PW91 gives Ru6Ge2Si [P-6] a density of states within about 0.2 eV of the Fermi level of 0.835 states/eV per atom.

DFT (r2SCAN) predicts that SrC2N2S2 [C2/c] (-3% biaxial strain in the (001) plane) has a lattice constant a of 9.718 Å, a lattice constant b of 6.411 Å, a lattice constant c of 8.289 Å, a density of 2.622 g/cm³, a mean distance to the nearest neighbour of 1.519 Å and a shortest distance from S to its first shell of neighbours of 1.616 Å. Experiment gives SrC2N2S2 (C2/c) a = 9.855, b = 6.629, c = 8.196 Å (diffraction, on the paper's own axes).

DFT (PBE) gives WMo2VS8 [Pmm2] (-2.25% biaxial strain parallel to (100)) a density of states within about 0.4 eV of the Fermi level of 0.243 states/eV per atom.

DFT (PBE) predicts that BC2N [P2221] has a lattice constant a of 3.602 Å, a lattice constant b of 3.650 Å, a lattice constant c of 3.608 Å, a density of 3.420 g/cm³, a mean distance to the nearest neighbour of 1.555 Å and a shortest distance from C to its first shell of neighbours of 1.541 Å.

PBE+D3(BJ) predicts that high quartz (silicon(IV) oxide) (+1.5% uniaxial deformation along [1-100]) has an electron effective mass of 0.53 electron masses. Measurements on SiO2 (amorphous) find an electron mass of 0.5 m_e (film, tunnelling effective mass, thermally grown thin oxide, Fowler-Nordheim tunnelling).

DFT (PBEsol) predicts that InGaSb2 [P3m1] (-2% biaxial strain parallel to (0001)) has a lowest optical phonon at the zone centre (negative if imaginary) of 27.92 cm⁻¹.

DFT (PBE) predicts that PdCoSi2 [Pmc21] has a formation energy of -0.5 eV per atom.

DFT (r2SCAN) gives Na3PaF8 [I4/mmm] (-1.2% uniaxial strain along [001]) a mean transverse strain of 0.228 %.